L12 HfIr3, under +1.5% shear between [001] and [110]; PET-OMat-S (machine-learned potential); lowest zone-centre optic mode frequency (negative when imaginary) 119.9 cm⁻¹
Lu3NbO7 (space group Cmcm); hybrid DFT (HSE06); calculated minimum direct band gap 4.452 eV; hole effective mass (harmonic mean over directions) 2.065 m_e; shear modulus (VRH average) 76.92 GPa; E_VRH 198.2 GPa; Poisson's ratio from the Hill-averaged bulk and shear moduli 0.288; polycrystalline P-wave velocity 5.427 km s⁻¹; vs experiment: Lu3NbO7 (alloy, Fm-3m): band gap 3.8 eV (absorption edge in optical transmission)
MoPt2-type VPt2 (space group Immm); DFT (PBEsol); volume 14.2 Å3/atom; vs experiment: volume 14.39 Å³/atom (diffraction)
Zn3Pt6CoNi2 (space group C2/m); DFT (r2SCAN); electronic density of states near the Fermi level (within about 0.4 eV) 0.544 states/eV per atom; degree of spin polarisation around E_F -42.47 %; shear modulus (VRH average) 82.39 GPa; E_VRH 218.9 GPa; maximum atom-resolved spin moment 2.283 Bohr magnetons; Poisson's ratio from the Hill-averaged bulk and shear moduli 0.329
Pt2RhCu5 (space group I4/mmm); r²SCAN+SOC; formation energy per atom -0.07 eV/atom
ω-Zr (space group P6/mmm); DFT (r2SCAN); electrical resistivity at 300 K 42.0 μΩ-cm; vs experiment: Zr (hexagonal, P63/mmc): resistivity 40 μΩ cm (273 K)
KIrS2 (space group P-3m1); r²SCAN+SOC; calculated band gap 1.58 eV
SnSeS4 (space group P2/m); r²SCAN+rVV10; lowest zone-centre optic mode frequency (negative when imaginary) -87.50 cm⁻¹
RbKLaYO4 (space group P2/m); SevenNet-0 (machine-learned potential); incompressibility 72 GPa
Cd4Zn3S5Te2 (space group R3m), at 1.5 gigapascals; HISS; calculated minimum direct band gap 0.816 eV
CaMgO2 (space group P3121); rigid-ion Morse (force field); lowest zone-centre optic mode frequency (negative when imaginary) -62.04 cm⁻¹
PbZn3Se2STe (space group Cm); DFT (PBEsol); Debye temperature derived from elastic moduli 196.9 K